First-principles data

Q: What does PET-OMAD-S (machine-learned potential) give for Zr4CdAlC2 (space group P-6m2)?
A: The Hill shear modulus is 57.46 GPa, the VRH Young's modulus is 145.4 GPa, the C11 is 206.6 GPa, the C12 is 67.03 GPa, the C13 is 54.94 GPa and the C33 is 169.8 GPa.

Task: estimate the LDA result for an isolated sheet of Pt2STe (+1% uniaxial strain along a shortest lattice vector).
Answer: calculated electronic band gap 0.00 eV

Q: What does PBEsol give for HfW3O8 (space group P2/m)?
A: The mean distance between the tungsten site and the 6 closest atoms is 2.028 Å.

Task: estimate the RPBE result for WMoO6 (space group P4cc) (-0.5% biaxial strain in the (100) plane).
Answer: calculated electronic band gap 0.84 eV

Q: What does PBE0@PBE give for PbGa2O4 (space group Cc)?
A: The calculated electronic band gap is 5.48 eV.

Task: estimate the GFN1-xTB (tight binding) result for WMo3S8 (space group Cm) (-2% uniaxial strain along [010]) (remark: doubtful: it relaxed to a cell whose proportions differ from the given one's by over 8%).
Answer: E(ε) − E(0) 3.500 meV/atom and tension-positive uniaxial stress -3.307 GPa

Q: What does PBEsol give for KBr (space group F-43m)?
A: The V/N is 48.3 Å^3/atom.
In the lab, KBr (Fm-3m) shows a volume of 35.69 Å³/atom (diffraction).

Q: What does PBEsol give for PbGe (space group F-43m)?
A: The electronic DOS in a window of about ±0.2 eV centered on the Fermi energy is 0.180 states/eV per atom and the avg. Fermi velocity vF is 8.199 10⁵ m/s.

Task: estimate the PBEsol result for TiTaRu2 (space group P4/mmm) (+1.5% shear strain between [100] and [001]).
Answer: avg. NN distance rNN 2.647 Å, shortest Ru nearest-neighbour distance 2.629 Å and maximum distance from Ru to its first-shell neighbors 3.264 Å

Q: What does PET-OMAD-S (machine-learned potential) give for Pd3La3TlGa2 (space group P-6)?
A: The formation energy per atom is -0.68 eV per atom.

Q: What does GLLB-SC give for hexagonal Li3Sb (space group P6_3/mmc)?
A: The orientationally averaged effective hole mass (harmonic average) is 0.488 m₀.

Q: What does PBE give for GaSr2VO6 (space group P4/mmm)?
A: The electronic DOS in a window of about ±0.2 eV centered on the Fermi energy is 0.094 states/eV per atom.